Computed values

Calculations on a (010)-oriented monoclinic Ca4PBr5 surface (C2/m) (thickness t = 6.2 Å) with HSE06 yield an average nearest-neighbor distance of 2.834 angstrom, a film thickness (nucleus to nucleus) of 6.021 angstrom and a smallest interatomic separation of 2.661 angstrom.

With r²SCAN, we obtain for a (10-10)-oriented rhombohedral SrNiCu2Ga4 surface (R-3m) (thickness t = 5.9 Å) a specific surface energy of 1.12 J/m2.

With SevenNet-0 (machine-learned potential), we obtain for trigonal Li3SmBi2 (P-3m1) a volume of 23.6 A^3/atom. Measurements on it find a volume of 22.88 Å³/atom (200 K, diffraction).

With r²SCAN+SOC, we obtain for the point defect Ti_V in cubic VRh3 (Pm-3m) (sublattice concentration 1/8) a density of electronic states g(E) within roughly 0.4 eV on either side of the Fermi level of 0.671 states/eV per atom.

Calculations on the point defect Cd_In (site 3 of 3) in triclinic ordered In0.75Ga0.25Se (P-1) (sublattice concentration 1/12) with PET-OMat-S+D3(BJ) (machine-learned potential) yield a ΔE_sub of 0.58 eV.

Calculations on a (100)-oriented tetragonal CaNi2In2 surface (I4/mmm) (thickness t = 8.6 Å) with HSE06 (remark: doubtful: it includes the strain energy of another functional's geometry) yield a specific surface energy of 0.92 J/m2.

With LAK, we obtain for monoclinic CsKLaBiSe4 (P2/m) a mixing energy relative to Cs2LaBiSe4 and K2LaBiSe4 in the P2/m structure of 24.76 meV atom⁻¹.

Calculations on rhombohedral Ir4Ni (R-3m) with WC yield a density of electronic states g(E) within roughly 0.4 eV on either side of the Fermi level of 1.163 states/eV per atom.

Calculations on tetragonal CaMgZn2Al (I-4m2) with r²SCAN yield a heat of formation of -0.24 eV per atom.

Calculations on the point defect Pd_Pt in trigonal PtCuAl (P-3m1) (sublattice concentration 1/12) with r²SCAN yield a density of electronic states g(E) within roughly 0.4 eV on either side of the Fermi level of 0.324 states/eV per atom.

Calculations on cubic Sc6In2N (Fm-3m) with r²SCAN+SOC yield a density of electronic states g(E) within roughly 0.2 eV on either side of the Fermi level of 0.975 states/eV per atom.

With PBEsol+DMFT, we obtain for orthorhombic RuNi5Cu2 (Immm) a calculated E_gap of 0.00 eV.

Calculations on a (001)-oriented cubic CrAsTe surface (P2_13) (thickness t = 6.3 Å) with PBEsol yield a work function φ of 4.58 eV.

Calculations on monoclinic Ti4Ni2Al5 (P2/m) with HSEsol yield a calculated E_gap of 0.00 eV.

Calculations on the point defect V_Co (q = 0) in tetragonal TiCoSi (P4/nmm) (calculated in a cell of 24 atoms) with HSEsol yield a density of electronic states g(E) within roughly 0.4 eV on either side of the Fermi level of 0.445 states/eV per atom.

With r²SCAN, we obtain for monoclinic InGa7As3Sb5 (Pm) a unit cell dimension a of 6.981 angstrom, a cell parameter along the b axis of 4.236 angstrom and a c of 14.73 angstrom.

Calculations on a (010)-oriented monoclinic Y6Bi5Te surface (C2/m) (thickness t = 13.2 Å) with HISS yield a calculated E_gap of 0.00 eV.

With BEEF-vdW, we obtain for Mo2TaNb3Al2C6 (Pm) (remark: doubtful: it includes the strain energy of another functional's geometry) a mixing energy relative to MoNb2AlC3 and MoTa2AlC3 in the R3m structure of -5.186 meV atom⁻¹.

Calculations on the point defect V_Sn (q = 0) (7-fold site) in cubic Co3Sn7 (Im-3m) (calculated in a cell of 40 atoms) with HSE06 yield a density of electronic states g(E) within roughly 0.4 eV on either side of the Fermi level of 0.339 states/eV per atom.

With PBEsol, we obtain for the point defect Au_Pd in hexagonal MgHfPd2 (P6_3/mmc) (sublattice concentration 1/16) a ΔE_sub of 0.19 eV.

Calculations on the (010) surface of PuOsB4 (Cmmm) (14.1 Å film) with PBEsol (remark: not the ground state) yield a density of electronic states g(E) within roughly 0.2 eV on either side of the Fermi level of 1.048 states/eV per atom, a spin polarisation of the electronic states near the Fermi level of 76.51 % and a highest spin moment of any atom of 4.315 μB.

With HSE12s, we obtain for a sheet of NbSe2IBr (P-1) (4 layers) an average electron effective mass of 1.43 m_0.

Calculations on the point defect Ga_Si (site 2 of 3) in monoclinic SiO2 (C2/m) (sublattice concentration 1/12) with HLE16 yield a total magnetization of the cell of 1 μB and a highest spin moment of any atom of 0.225 μB.

Calculations on the point defect Sb_Ge (9-fold site) in tetragonal Sr5Ge3 (I4/mcm) (sublattice concentration 1/12) with r²SCAN+SOC yield a density of electronic states g(E) within roughly 0.4 eV on either side of the Fermi level of 0.334 states/eV per atom.